First-principles data

Compound, Space group, System, Theory, Remark, Result, observed
Mg4SeTe3, "P-4m2, #115", +0.75% (100) biaxial strain, TPSS, -, E(ε) − E(0) 0.665 meV atom⁻¹; mean in-plane stress (negative in compression) 0.451 GPa, -
klockmannite copper monoselenide, -, +0.75% (0001) biaxial strain, r2SCAN, -, lattice constant a 4.017 Å; lattice parameter c 17.29 Å; density ρ 5.877 g/cm3; mean nearest-neighbour (NN) spacing 2.377 Å; shortest Se–X distance (X in the first shell) 2.319 Å; first-shell Se bond distance (max.) 2.472 Å, "unstrained CuSe (klockmannite, P63/mmc): density 6.122 g/cm³ (298 K, X-ray density); unstrained CuSe (klockmannite, approximately B18 type, P63/mmc): a = 3.94, c = 17.25 Å (subcell; superstructure a'=12a)"
AgBiGe2P4, I-4, +2% biaxial strain in the (001) plane, PBE, -, lattice constant a 6.114 Å; lattice parameter c 10.32 Å; density ρ 5.043 g/cm3; mean nearest-neighbour (NN) spacing 2.448 Å; shortest P–X distance (X in the first shell) 2.365 Å; first-shell P bond distance (max.) 2.823 Å, -
Zr2SrBaO6, "Amm2, #38", -, LDA, doubtful: it includes the strain energy of another functional's geometry, ΔE_f -3.7 eV per atom, -
NbTaC2, "Pmc21, #26", at the lattice parameters of TaNbN2, revPBE, -, average DOS within approximately ±0.2 eV of the Fermi level 0.593 states/eV per atom, -
Al2Ga3P5, "Cm, #8", uniaxial strain ∥ [100]: -1%, LDA, -, atomic volume 20 A^3/atom, -
GaInN2, "Pmn21, #31", -, LAK, -, m_e* 0.11 m_0, -
NbSiC2, R3m, -, PET-MAD-S 1.6 (machine-learned potential), -, C44 67.99 GPa; ν (Hill average) 0.287; polycrystalline longitudinal sound velocity 8.170 km s⁻¹; S-wave velocity of the polycrystalline material 4.463 km s⁻¹; θ_D from elastic constants 643.8 K, -
Hf6AlSiC4, P-6m2, -, r2SCAN+rVV10, doubtful: it includes the strain energy of another functional's geometry, ΔE_f -1.0 eV per atom, -
IrSi (iridium monosilicide), "Pm-3m, #221", at 1.5 gigapascals, PBEsol, -, atomic volume 13 A^3/atom, IrSi (Pnma) at ambient pressure: volume 13.99 Å³/atom (diffraction)
Hf2PbSrS6, "Amm2, #38", -, HSE06@PBE, -, calculated band gap 1.9 eV, -
Sn2S3Se, "Pmc21, #26", uniaxial strain ∥ [010]: +1%, PBE+D3(BJ), -, first-shell S bond distance (max.) 2.613 Å; mean transverse strain ε_trans -0.271 %, -
ZnCd2S3, "Imm2, #44", at 1.5 gigapascals, PET-OMat-S (machine-learned potential), -, atomic volume 23 A^3/atom, -
Fe3MnSnO7, "P63, #173", -, PBE+U, -, magnetic moment 0.0 μB per atom, -
CaZrO3 (calcium zirconium oxide), "R-3, #148", -, PBE, -, atomic volume 14 A^3/atom, CaZrO3 (Pm-3m): volume 12.99 Å³/atom (diffraction)
WHfSe5, "I4mm, #107", at 2 gigapascals, PBE, -, lattice constant a 6.841 Å; lattice parameter c 11.55 Å; density ρ 4.650 g/cm3; mean nearest-neighbour (NN) spacing 2.392 Å; shortest W–X distance (X in the first shell) 2.314 Å; first-shell W bond distance (max.) 2.418 Å, -
RuPt2CoSi4, "Pm, #6", at 6 gigapascals, r2SCAN, -, average DOS within approximately ±0.2 eV of the Fermi level 0.184 states/eV per atom; DOS spin polarization near E_F 23.95 %; maximum site-projected spin moment 0.235 μ_B, -
TiTaHf2O8, "P-4m2, #115", -, PBEsol+U, -, maximum site-projected spin moment 0.705 μ_B, -
SnSi3, C2, -, PBEsol, -, calculated band gap 0.0 eV, -
half-Heusler NiHfSi, -, -1.5% (001) biaxial strain, PW91, -, lowest zone-center optical phonon frequency (negative if imaginary) 241.4 cm-1, -
MoZr2SnS8, "P3m1, #156", -, PBE+D3(BJ), -, average DOS within approximately ±0.4 eV of the Fermi level 0.249 states/eV per atom, -
1T-hafnium disulphide, "P-3m1, #164", uniaxial strain ∥ [1-100]: -1%, PBE+D3(BJ), without LO-TO splitting, highest Γ-point phonon frequency 336 cm-1, "unstrained HfS2 (P-3m1): highest zone-centre phonon 336 cm⁻¹ (single crystal, Raman scattering)"
GeSiO4, "C2221, #20", uniaxial strain ∥ [001]: +2%, PBEsol, -, direction-averaged hole mass m_h (harmonic mean) 2.588 m_0; E(ε) − E(0) 0.532 meV atom⁻¹; σ_uniaxial (tensile > 0) 0.835 GPa, -
GeS, -, "sheet, -1.2% biaxial strain in its plane", revPBE, -, electron affinity χ 3.2 eV, -